| formula | symmetry | theory | result | observed |
|---|---|---|---|---|
| tetragonal MnFe₂Pd | P4/mmm | r2SCAN | maximum magnetic moment on an individual atom 4.15 μ_B; magnetisation μ0M 1.26 T; absolute spin polarisation at the Fermi level 57 %; energy of the lowest non-ferromagnetic order relative to the ferromagnetic state -55 meV per magnetic atom | - |
| orthorhombic gallium iron oxide | Pna2₁ | HSE06 | maximum magnetic moment on an individual atom 3.92 μ_B; magnetisation μ0M 0.00 T; energy of the lowest non-ferromagnetic order relative to the ferromagnetic state -155 meV per magnetic atom | ordered moment 3.9 μB (for Fe, Fe1 site), saturation moment per atom 0.09 μB (orthorhombic Pc2_1n, ceramic, 5 K, vibrating sample magnetometry) |
| orthorhombic V₂CrB₅ | Cmcm | r2SCAN | maximum magnetic moment on an individual atom 1.18 μ_B; magnetisation μ0M 0.00 T; absolute spin polarisation at the Fermi level 0.00 %; energy of the lowest non-ferromagnetic order relative to the ferromagnetic state -57 meV per magnetic atom | - |
| LaSc2NbS6 | R-3m | r2SCAN+rVV10 | maximum magnetic moment on an individual atom 0.79 μ_B; magnetisation μ0M 0.00 T; energy of the lowest non-ferromagnetic order relative to the ferromagnetic state -11 meV per magnetic atom | - |
| triclinic Bi₂FeO₅ | P1 | r2SCAN | maximum magnetic moment on an individual atom 3.56 μ_B; magnetisation μ0M 0.00 T; energy of the lowest non-ferromagnetic order relative to the ferromagnetic state -221 meV per magnetic atom | - |
| SrFeSi2O6 | P-1 | r2SCAN+U | maximum magnetic moment on an individual atom 3.49 μ_B; magnetisation μ0M 0.00 T; energy of the lowest non-ferromagnetic order relative to the ferromagnetic state -2 meV per magnetic atom | - |
| rhombohedral CaCu₃HfTc₃O₁₂ | R3̄ | HSE06 | maximum magnetic moment on an individual atom 1.71 μ_B; magnetisation μ0M 0.32 T | - |
| monoclinic Na₂CuCoF₆ | P2₁/c | HSE06 | maximum magnetic moment on an individual atom 2.65 μ_B; magnetisation μ0M 0.00 T; energy of the lowest non-ferromagnetic order relative to the ferromagnetic state -21 meV per magnetic atom | - |